{"compound": "CoAsO₄", "space_group": "C2/m", "system": "+2.4% biaxial strain in the (100) plane", "method": "HSE06+D3(BJ)", "calculated Eg^dir [eV]": 4.285, "strain energy Es [meV atom⁻¹]": 19.93, "mean biaxial stress (tension positive) [GPa]": 12.70}
{"compound": "InAlGaP₃", "space_group": "Cc", "method": "SCAN+rVV10", "V/N [Å3/atom]": 21.8}
{"compound": "GeSi₃", "space_group": "R3̄", "system": "+0.5% biaxial strain in the (0001) plane", "method": "LAK", "electronic density of states near the Fermi level (within about 0.2 eV) [states/eV per atom]": 0.033}
{"compound": "LiSnAs", "space_group": "R3̄m", "system": "-3% biaxial strain in the (10-10) plane, other dimensions held", "method": "LDA", "strain energy Es [meV atom⁻¹]": 14.79, "mean biaxial stress (tension positive) [GPa]": -3.858}
{"compound": "Na2GaAlO4", "space_group": "I-4", "method": "TM", "V/N [Å3/atom]": 12.3}
{"compound": "RbCO3", "space_group": "R-3c", "system": "-3.6% biaxial strain in the (11-20) plane", "method": "r²SCAN+SOC", "V/N [Å3/atom]": 19.4, "measured": "unstrained RbCO3 (P21/c): volume = 15.37 Å³/atom (diffraction)"}
{"compound": "Ca₂Pt₅AuAl₄", "space_group": "Cmmm", "system": "+0.75% uniaxial strain along [001]", "method": "CHGNet 0.3.0 (machine-learned potential)", "V/N [Å3/atom]": 18.4}
{"compound": "SrZn₂F₆", "space_group": "C2/m", "system": "-2.4% biaxial strain in the (001) plane", "method": "PBEsol", "V/N [Å3/atom]": 14.3}
{"compound": "MgHgZn3S5", "space_group": "R3m", "method": "r²SCAN", "total (electronic + ionic) dielectric constant": 10.0}
{"compound": "monoclinic diarsenic tritelluride", "system": "-4.5% uniaxial strain along [001]", "method": "SCAN+rVV10", "calculated Eg^dir [eV]": 0.501, "measured": "unstrained As2Te3 (monoclinic, C2/m): band gap = 1.0 eV (0 K)"}
{"compound": "MgHgSe₂", "space_group": "P4̄m2", "system": "+1.2% biaxial strain in the (001) plane", "method": "r²SCAN", "strain energy Es [meV atom⁻¹]": 1.016, "mean biaxial stress (tension positive) [GPa]": 0.493}
{"compound": "TiNbMoAl₅", "space_group": "P4/mmm", "method": "PBEsol", "calculated bandgap energy [eV]": 0.00}
{"compound": "MgPtPdSi", "space_group": "Pmmm", "method": "PBEsol", "ν (Hill average)": 0.378, "polycrystalline longitudinal sound velocity [km s⁻¹]": 4.667, "transverse acoustic velocity vT in polycrystalline form [km s⁻¹]": 2.066, "Debye temperature ΘD from the average sound velocity [K]": 285.9}
{"compound": "PdCuAsO", "space_group": "P4/nmm", "method": "LDA", "formation energy from the elements [eV per atom]": -0.38}
{"compound": "ScGaAl2N4", "space_group": "Pmm2", "system": "+2% biaxial strain in the (001) plane, other dimensions held", "method": "PBEsol", "min. optical phonon freq. at Γ (imag. as negative) [cm^-1]": 154.9, "relative permittivity εr (electronic contribution, averaged over directions)": 5.747, "mean long-wavelength refractive index": 2.397}
{"compound": "Cd3BeS3Te", "space_group": "R3m", "method": "LC-ωPBE", "min. optical phonon freq. at Γ (imag. as negative) [cm^-1]": 52.12}